First-principles data

| Compound | Symmetry | Functional | Formation energy per atom [eV/atom] | experiment |
|---|---|---|---|---|
| Ag3VS4 | P-43m | r²SCAN | -0.47 | - |
| orthorhombic Ni4Pd5 | Immm | r²SCAN | 0.01 | - |
| reidite (ZrSiO4) | I41/a | r²SCAN | -3.36 | ZrSiO4 (I41/amd): formation enthalpy -2024 kJ/mol (298 K, NIST-JANAF thermochemical tables) |
| cubic ordered Hf0.5Ti0.5W2 | F-43m | r²SCAN | -0.06 | - |